Q: What does r²SCAN+U give for RbNiPO₄ in #33?
A: The theoretical density is 3.80 g/cm^3 and the formation energy with respect to competing phases is 39 meV per atom.

Q: What does DFT-PBE give for Ti₃O₄ in #11?
A: The shear modulus is 143 GPa and the E-modulus is 360 GPa.

Experimentally, ScPt (Pm-3m) has a volume of 17.48 Å³/atom (diffraction).
Q: What does DFT-PBE give for ScPt in #194?
A: The cell volume per atom is 20.3 Å3/atom.

As measured, LiClO4 (orthorhombic, Pnma) has a density of 2.43 g/cm³ (293 K).
Task: estimate the DFT-r2SCAN result for LiClO4 in P-1.
Answer: theoretical density 2.40 g/cm^3, formation energy with respect to competing phases 67 meV per atom and cohesive energy (E_coh) 3.02 eV atom⁻¹

Q: What does DFT-r2SCAN give for MnPdTe in #216?
A: The theoretical density is 7.61 g/cm^3, the formation energy with respect to competing phases is 50 meV per atom, the cohesive energy (E_coh) is 3.66 eV atom⁻¹ and the DOS at the Fermi level is 0.02 per eV per atom.

Q: What does DFT-r2SCAN give for FeBe₃ in #139?
A: The computed minimum direct band gap is 0.56 eV.

Q: What does DFT-r2SCAN give for Y₃Ni₂ in #65?
A: The maximum atomic magnetic moment μ_max is 0.13 μ_B, the net magnetization is 0.06 T, the absolute spin polarisation at the Fermi level is 3 % and the magnetic energy difference ΔE = E_other − E_FM (lowest-energy other order) is 20 meV per magnetic atom.

Task: estimate the r²SCAN+rVV10 result for NaLiMnSe₂ in #156.
Answer: magnetic moment per atom 0.00 μ_B/atom

Task: estimate the r²SCAN+U result for KVMoF₆ in #129.
Answer: enthalpy of formation -2.94 eV atom⁻¹

Task: estimate the DFT-PBEsol result for SrLuAgTe3 in Cmcm.
Answer: enthalpy of formation -1.15 eV atom⁻¹

Task: estimate the r²SCAN+D4, quasi-harmonic to first order result for LuO(OH) in Pmn21.
Answer: average linear CTE at 300 K (r2SCAN) 7.2 ppm/K, mean linear CTE (300–1000 K, r2SCAN) 9.2 ppm/K, Grüneisen γ (300 K, r²SCAN) 1.04 and constant-volume thermal pressure coefficient at 300 K from the r2SCAN functional 2.57 MPa/K

Q: What does DFT-r2SCAN give for YMgB in #164?
A: The bulk modulus K is 63 GPa.